Simulation summary

BN [Fmm2], under +3.6% shear between [001] and [010]; r²SCAN+rVV10; mean nearest-neighbor separation 1.443 angstrom; smallest first-neighbour distance of boron 1.443 angstrom; maximum first-shell bond length around boron 1.444 angstrom
Li3As [Fm-3m]; r²SCAN (remark: doubtful); mean nearest-neighbor separation 2.632 angstrom; cell parameter a 6.078 angstrom; average distance from As to its 8 nearest neighbors 2.632 angstrom [observed: a = 6.214 Å (powder X-ray diffraction)]
GaYH6 [R-3m], (0001)-plane biaxial strain: +2%, cell clamped out of plane; r²SCAN; mean nearest-neighbor separation 1.809 angstrom; smallest first-neighbour distance of gallium 1.720 angstrom; maximum first-shell bond length around gallium 1.720 angstrom
ZnYScSSe3 [P1], on the lattice of ZnScInSSe3; r²SCAN; mean nearest-neighbor separation 2.440 angstrom; average nearest-neighbor distance at the 4-coordinate Y site 2.675 angstrom